Computed values

formula  symmetry  case  theory  remark  volume per atom [Å³ per atom]  measured
copper molybdate-III  -  -  PBEsol  not the ground state  11.0  volume = 11.13 Å³/atom (diffraction)
tetragonal As3GeZr2  P-4m2, no. 115  -  PET-MAD-S 1.6 (machine-learned potential)  -  19.2  -
orthorhombic LaO3  Cmcm, no. 63  -  PBEsol  -  13.1  -
orthorhombic C2CrLa  Amm2, no. 38  -  LDA  -  13.8  -
monoclinic bismuth tungstate (Bi2WO6)  C2/m, no. 12  (100) biaxial strain, ε = -2%  PBEsol  -  13.5  unstrained Bi2WO6 (C2/m): volume = 14.40 Å³/atom (diffraction)
orthorhombic InPtSr  Pnma, no. 62  -  vdW-DF-cx  -  24.0  -
orthorhombic AlCr5V6  Immm, no. 71  -  r2SCAN  -  12.5  -
CuGaO2  Pna21  -0.8% biaxial strain in the (010) plane  r2SCAN  -  11.8  unstrained CuGaO2 (Pna21): volume = 11.90 Å³/atom (293 K, diffraction)
tetragonal AsPaTe  P4/nmm, no. 129  -  r2SCAN  -  25.8  -
tetragonal FeNi4Pd4  I4/mmm, no. 139  (110) biaxial strain, ε = +3%  PBEsol  -  12.8  -
Ba3Mg2Cu2As4  P-3m1  -  PBEsol  -  25.1  -
rhombohedral CaNiSi2  R-3m, no. 166  -  LDA  -  16.6  -
tetragonal ruthenium dioxide (RuO2)  P4_2/mnm, no. 136  (001) biaxial strain, ε = -3%  r2SCAN  -  10.0  unstrained RuO2 (P42/mnm): volume = 10.45 Å³/atom (diffraction)
Zr4Mo4SiGe3  Pm  -  PBEsol  -  16.9  -
orthorhombic ordered LaLiHf0.5Zr0.5Pt2  C222, no. 21  -  r²SCAN+SOC  -  20.9  -
hexagonal AsBi2Hf6  P-62m, no. 189  -  r2SCAN  -  21.7  -